First-principles data

r2SCAN predicts that tetragonal LuTaO₄ (lutetium tantalate) [I4₁/a] has a high-frequency dielectric constant of 4.37, a frequency of the lowest Γ-point optical mode of 81 cm⁻¹ and a max. Gamma-point phonon frequency (incl. LO/TO splitting) of 816 cm⁻¹. When LuTaO4 (M'-type fergusonite, P2/a, P2/c) is measured, the electronic permittivity is 4.18 (ceramic, 300 K, infrared reflectivity fit). r2SCAN predicts that trigonal Bi₂Hg₅Si₄F₃₆ [P3̄] has a high-frequency dielectric constant of 2.48, a frequency of the lowest Γ-point optical mode of 17 cm⁻¹ and a max. Gamma-point phonon frequency (incl. LO/TO splitting) of 825 cm⁻¹. r2SCAN predicts that monoclinic Ba₂SrTeO₆ [C2/m] has a high-frequency dielectric constant of 3.63, a frequency of the lowest Γ-point optical mode of 45 cm⁻¹ and a max. Gamma-point phonon frequency (incl. LO/TO splitting) of 727 cm⁻¹. r2SCAN predicts that tetragonal CuKrI [P4/nmm] has a high-frequency dielectric constant of 3.37. r2SCAN gives double perovskite Sr2AlTaO6 [Fm-3m] a high-frequency dielectric constant of 4.02, a frequency of the lowest Γ-point optical mode of 47 cm⁻¹ and a max. Gamma-point phonon frequency (incl. LO/TO splitting) of 868 cm⁻¹. r2SCAN gives monoclinic CaYCuBr₆ [C2] a high-frequency dielectric constant of 3.44.